Computed values

rhombohedral Ca2CrOsO6 (space group R-3) was studied in r2SCAN+rVV10, where its average volume per atom equals 11 Å3/atom.
Within r2SCAN, orthorhombic Ca2PbS3 (space group Immm) is found to have an average volume per atom of 24 Å3/atom.
triclinic K2Li3Mn4O10 (space group P1) was studied in r2SCAN+U, where its average volume per atom equals 12 Å3/atom.
Within r2SCAN, BaRuH8 (space group I422) is found to have an average volume per atom of 10 Å3/atom.
orthorhombic SnBrCl (space group Amm2) was studied in optB86b-vdW, where its average volume per atom equals 28 Å3/atom.
monoclinic BiCu2F7 (space group C2/c) was studied in r2SCAN, where its average volume per atom equals 15 Å3/atom.
In the lab, RbNaS (P4/nmm) shows a volume of 27.78 Å³/atom (diffraction). Within r2SCAN+rVV10, RbNaS (space group P4/nmm) is found to have an average volume per atom of 27 Å3/atom.
rhombohedral NaLa2SbO6 (space group R-3) was studied in r2SCANh, where its average volume per atom equals 14 Å3/atom.
Within r2SCAN+D4, monoclinic LiH2PO4·H2O (space group P2_1) is found to have an average volume per atom of 9 Å3/atom.
When BaF2 (Fm-3m) is measured, the volume is 19.86 Å³/atom (diffraction). BaF2 (space group P21/m) was studied in HSE06, where its average volume per atom equals 19 Å3/atom.
Within r2SCAN, orthorhombic MgNi8 (space group Cmmm) is found to have an average volume per atom of 11 Å3/atom.
Within r2SCAN, cubic AcPaO4 (space group Fd-3m) is found to have an average volume per atom of 15 Å3/atom.
orthorhombic EuPdAl4 (space group Cmcm) was studied in r2SCAN, where its average volume per atom equals 19 Å3/atom.
In the lab, V2O5 (Pmmn) shows a volume of 12.80 Å³/atom (292 K, diffraction). V2O5 (space group Fdd2) was studied in r2SCAN, where its average volume per atom equals 19 Å3/atom.
rhombohedral nickel(III) fluoride (space group R-3) was studied in r2SCAN+rVV10, where its average volume per atom equals 10 Å3/atom.
cubic LiIrSn2 (space group Fm-3m) was studied in PBE, where its average volume per atom equals 18 Å3/atom.
Experimentally, CaCl2 (Pnnm) has a volume of 28.09 Å³/atom (diffraction). Within r2SCAN+rVV10, cubic calcium dichloride (space group Fm-3m) is found to have an average volume per atom of 25 Å3/atom.
tetragonal KIr4As3 (space group P4/mmm) (spin-restricted) was studied in r2SCAN, where its average volume per atom equals 19 Å3/atom.
Within HSE06, tetragonal CsAg2P (space group I4_1/amd) is found to have an average volume per atom of 34 Å3/atom.
Within r2SCAN, trigonal Mn5Cl6 (space group P-31m) is found to have an average volume per atom of 34 Å3/atom.
Within r2SCANh, Li3ZnAlS4 (space group P1) is found to have an average volume per atom of 19 Å3/atom.
CaCd(SeO3)2 (space group P21/c) was studied in r2SCAN, where its average volume per atom equals 14 Å3/atom.
Within r2SCAN+rVV10, rhombohedral NaAgIn2S4 (space group R-3m) is found to have an average volume per atom of 20 Å3/atom.
tetragonal Pt9Pb (space group I4/mmm) was studied in r2SCAN, where its average volume per atom equals 16 Å3/atom.
Measurements on NbTe2 (C2/m) find a volume of 26.20 Å³/atom (diffraction). NbTe2 (space group R-3m) was studied in r2SCAN+rVV10, where its average volume per atom equals 28 Å3/atom.
hexagonal CaNiIr4 (space group P-6m2) was studied in r2SCAN, where its average volume per atom equals 17 Å3/atom.
monoclinic Ag3Au5S4 (space group P2/m) was studied in PBEsol, where its average volume per atom equals 21 Å3/atom.
Within r2SCAN+rVV10, triclinic Ga2SO2(SO4)2F2 (space group P1) is found to have an average volume per atom of 13 Å3/atom.
Within r2SCAN+D3, rhombohedral LaSeI (space group R-3m) is found to have an average volume per atom of 38 Å3/atom.
Within r2SCAN, tetragonal SrCu2Sb2 (space group P4/nmm) is found to have an average volume per atom of 22 Å3/atom.
monoclinic Ca2TiTcO6 (space group P2_1/c) was studied in HSE06, where its average volume per atom equals 11 Å3/atom.
Within PBE, tetragonal BaZnSbH (space group P4/nmm) is found to have an average volume per atom of 24 Å3/atom.